First-principles data

compound & symmetry & system & lab value & method & result \\
\hline
palmierite-type strontium orthovanadate & - & -3% biaxial strain in the (10-10) plane & unstrained Sr3V2O8 (R-3m): a = 5.621, c = 20.1 Å (diffraction) & r2SCAN & lattice parameter a 5.703 Å; lattice parameter c 19.51 Å; mass per unit volume 4.613 g cm⁻³; mean nearest-neighbour distance 1.862 Å; shortest V–neighbor distance in the first coordination shell 1.679 Å; maximum distance from V to its first-shell neighbors 1.725 Å \\
Zr$_{2}$TiSe$_{6}$ & C2/m, #12 & - & - & rVV10 & lattice parameter a 13.90 Å; cell parameter along the b axis 3.751 Å; lattice parameter c 8.933 Å; mass per unit volume 5.213 g cm⁻³; mean nearest-neighbour distance 2.652 Å; β (conventional cell) 105.6 deg \\
Ca$_{4}$AsP$_{11}$ & P1, #1 & +2% biaxial strain in the (100) plane & - & r2SCAN & lattice parameter a 5.874 Å; cell parameter along the b axis 7.969 Å; lattice parameter c 8.512 Å; mass per unit volume 2.590 g cm⁻³; mean nearest-neighbour distance 2.383 Å; shortest Ca–neighbor distance in the first coordination shell 2.898 Å \\
magnetite (iron(II,III) oxide) & - & - & a = 8.39 Å (magnetite), density = 5100 kg/m³ (magnetite, 293 K) & r2SCAN & lattice parameter a 8.450 Å; mass per unit volume 5.097 g cm⁻³; mean nearest-neighbour distance 1.962 Å; shortest Fe–neighbor distance in the first coordination shell 1.922 Å; maximum distance from Fe to its first-shell neighbors 2.060 Å \\